First-principles data

Formula  Symmetry  System  Method  Remark  Result  experiment
ZnAl₂Mo₃V₆  #71  -  vdW-DF-cx  -  density of electronic states g(E) within roughly 0.4 eV on either side of the Fermi level 1.022 states/eV per atom  -
Ni2SiO4  Fd-3m  +3% biaxial strain in the (111) plane, other dimensions held  r2SCAN0  -  largest local magnetic moment (spin contribution) 1.770 μ_B  Ni2SiO4 (Pnma): ordered moment 2.08 μB (for Ni, the larger of two sites' moments, at 2 K, by neutron diffraction, on a powder)
Al₃P₂As  #21  at 4.5 GPa  DFT (r2SCAN)  -  distance from phosphorus to the furthest atom in its first coordination sphere 2.348 Å; relative volume variation -4.634 %  -
SrRhP  P-6m2  -  rMS-RPBEl  doubtful  average Fermi velocity 3.578 10⁵ m/s  -
Zn₂KRbAs₂  #164  -  vdW-DF3-opt2  -  volume per atom 26.9 Å³ per atom  -
Cd₃MgSe₄  #215  in the MgCd₃S₄ lattice  hybrid DFT (HSE06)  -  theoretical E_g 2.46 eV  -
AgCu₅Si  #123  -  HISS  doubtful: it relaxed to a cell whose proportions differ from the given one's by over 8%  density of electronic states g(E) within roughly 0.2 eV on either side of the Fermi level 0.216 states/eV per atom  -
Rh₄LaMg  #216  -  optB88-vdW  -  density of electronic states g(E) within roughly 0.2 eV on either side of the Fermi level 0.920 states/eV per atom  -
Zn₅S₂SeTe₂  #8  (001)-plane biaxial strain: -1%  SevenNet-0 (machine-learned potential)  -  volume per atom 24.2 Å³ per atom  -
AlInPAs  #156  [1-100]–[0001] shear strain: +4.5%  DFT-PBEsol  without LO-TO splitting  top zone-centre optical mode 422 1/cm  -
Al₃Ta₂Hf₂  #191  -  DFT (LDA)  -  density of electronic states g(E) within roughly 0.2 eV on either side of the Fermi level 0.724 states/eV per atom  -
Al₃In₂N₅  #166  at 7.5 GPa  DFT (r2SCAN)  -  volume per atom 9.7 Å³ per atom  -
CuAu₅  #123  -  MS-PBEl  -  density of electronic states g(E) within roughly 0.2 eV on either side of the Fermi level 0.306 states/eV per atom  -
PbHfO₄  #113  -  BLYP  -  theoretical minimum direct energy gap 0.449 eV  -
Ni2Ga2Al  P-3m1  +0.5% biaxial strain in the (0001) plane  SOGGA  -  density of electronic states g(E) within roughly 0.2 eV on either side of the Fermi level 0.274 states/eV per atom; energy relative to the unstrained structure 0.570 meV per atom; mean in-plane stress (negative in compression) 1.602 GPa  -
Sc₂SiGeS₆  #146  -  MACE-MPA-0+D3(BJ) (machine-learned potential)  -  K_0 39 GPa  -
WNb₂TaO₆  #146  -  r2SCAN+D3(BJ)-ATM  -  density of electronic states g(E) within roughly 0.4 eV on either side of the Fermi level 0.565 states/eV per atom  -
Al₃InPSb₃  #160  -  DFT (r2SCAN)  -  lowest zone-centre optic mode frequency (negative when imaginary) 60.69 1/cm  -
PtV  #123  (100)-plane biaxial strain: +3%  HSE12s  without LO-TO splitting  top zone-centre optical mode 210 1/cm  -
AlCuRu₄Mo₂  #166  -  hybrid DFT (HSE06)  -  theoretical E_g 0.00 eV  -
InSb-I  -  (001)-plane biaxial strain: +2%  PET-OMAD-S+D3(BJ) (machine-learned potential)  -  energy relative to the unstrained structure 4.221 meV per atom; mean in-plane stress (negative in compression) 1.071 GPa  -
BaSr2ZrAl2O9  P-3m1  -  MS-B86bl  -  volume per atom 12.6 Å³ per atom  -
Sc₂SbTe  #160  -  PET-MAD-S 1.6 (machine-learned potential)  -  K_0 66 GPa  -
GaIn₃O₆  #146  -  MACE-MPA-0 (machine-learned potential)  -  volume per atom 12.3 Å³ per atom  -